## sillimanite (Al$_2$SiO$_5$) [#62], Au$_{Al}$ (4-fold site), 1 out of 8
LDA results
calculated widest band gap in the vicinity of the Fermi level: 3.500 eV
calculated occupied-unoccupied gap: 0.336 eV
lab value: undoped Al2SiO5 (Pnma): band gap = 9.1 eV (single crystal, XPS valence edge plus core-level electron energy loss onset)

## Cu$_2$SiSe$_3$ [#44], Cl$_{Se}$ (next to 3 Cu and 1 Si), 1 out of 15
HSE results
ΔE$_{sub}$: 0.38 eV

## (100)-oriented Sr$_5$O$_4$ surface [#87], slab thickness = 8.2 Å
GGA-PBEsol results
remark: doubtful
work function Φ: 1.83 eV

## stannite CoCu$_2$GeS$_4$, Ga$_{Ge}$, 1 out of 4
r2SCAN+rVV10 results
remark: not the ground state; doubtful: it includes the strain energy of another functional's geometry
ΔE$_{sub}$: -0.95 eV

## (100)-oriented Cu$_4$YAs$_2$ surface [#136], slab thickness = 3.7 Å
SevenNet-0 (machine-learned potential) results
surface formation energy: 1.10 J/m^2

## (001)-oriented InCa$_3$N$_3$ surface [#63], slab thickness = 5.0 Å
SevenNet-l3i5 (machine-learned potential) results
surface formation energy: 0.49 J/m^2

## (0001)-oriented SnAg$_3$ surface [#194], slab thickness = 4.7 Å
r²SCAN results
remark: doubtful
work function Φ: 4.32 eV

## Cd$_2$ZnTe$_3$ [#36]
revM11 results
calculated electronic band gap: 5.79 eV

## HfTi2Al2 [P4/mbm], (100) surface, 11.1 Å film
r2SCAN+SOC results
mean density of states in a window of roughly ±0.2 eV centred on E$_F$: 1.043 states/eV per atom

## CaCsHF$_2$ [#123], Bi$_{Ca}$, 1 out of 6
r²SCAN results
ΔE$_{sub}$: 6.52 eV

## Ca9Te2SeC9 [P-62m]
GGA-PBEsol results
mean atomic volume: 19.5 A^3/atom

## Al$_3$BP$_3$As [#25]
AM05 results
calculated widest band gap in the vicinity of the Fermi level: 0.680 eV
calculated occupied-unoccupied gap: 0.680 eV

## SnAl$_2$SrBa$_2$O$_9$ [#164]
MACE-MPA-0 (machine-learned potential) results
bulk modulus: 141 GPa

## Ga$_4$Pd$_2$PtBa [#166], neutral Pd$_{Ga}$ (4-fold site), supercell size: 32 atoms, reference: pure elements
GGA-PBEsol results
remark: doubtful
formation enthalpy: 0.49 eV

## (110)-oriented Co$_4$Mn surface [#87], slab thickness = 7.7 Å
r²SCAN results
work function Φ: 4.52 eV

## (10$\bar{1}$0)-oriented Al$_3$Ni$_2$IrY$_3$ surface [#189], slab thickness = 18.1 Å
r2SCAN-L results
work function Φ: 3.03 eV